Compound & Symmetry & Theory & Remark & Formation enthalpy [eV per atom] & lab value \\
\hline
MgNbNi$_{2}$ & Fm$\bar{3}$m, #225 & AM05 & - & -0.11 & - \\
Sc$_{2}$Ni$_{2}$O$_{7}$ & Fd$\bar{3}$m, #227 & r2SCAN & - & -2.29 & - \\
TaSn$_{4}$S$_{6}$Se$_{4}$ & P3m1, #156 & optB86b-vdW & doubtful: it includes the strain energy of another functional's geometry & -0.54 & - \\
Al2B5N4As3 & Imm2 & PBEsol & - & -0.27 & - \\
Co$_{5}$B$_{2}$ & C2/c, #15 & r2SCAN & doubtful & -0.12 & - \\
CdSn$_{4}$Te$_{5}$ & I4/mmm, #139 & r2SCAN & - & -0.29 & - \\
Ni$_{3}$Pd$_{2}$CuSn$_{2}$ & Pm, #6 & WC & doubtful: it includes the strain energy of another functional's geometry & -0.20 & - \\
RbNa$_{2}$Bi & Pmmn, #59 & HSE06 & doubtful: it includes the strain energy of another functional's geometry & -0.44 & - \\
Co4CuAg & P4/mmm & PET-OMat-S (machine-learned potential) & - & 0.20 & - \\
Mo$_{5}$Ag$_{3}$ & C2/m, #12 & PET-OMat-S (machine-learned potential) & - & 0.51 & - \\
Hf$_{2}$N$_{2}$Se & P6$_{3}$/mmc, #194 & LDA & doubtful: it includes the strain energy of another functional's geometry & -2.16 & - \\
Ti$_{2}$TaFe & P4/mmm, #123 & RPA@r2SCAN & - & -0.12 & - \\
Cu$_{3}$SbS$_{4}$ & P$\bar{4}$3m, #215 & revTPSS & - & 0.09 & Cu3SbS4 (I-42m): formation enthalpy -248 kJ/mol (powder, 298 K, EMF) \\
Ag$_{12}$Al$_{5}$Sn & P$\bar{6}$2m, #189 & LDA & doubtful: it includes the strain energy of another functional's geometry & -0.08 & - \\
SrCaSnP2 & Cmc21 & PET-MAD-S 1.6 (machine-learned potential) & - & -0.96 & - \\
Bi$_{7}$SbSe$_{12}$ & Pm, #6 & rev-vdW-DF2 & - & -0.35 & - \\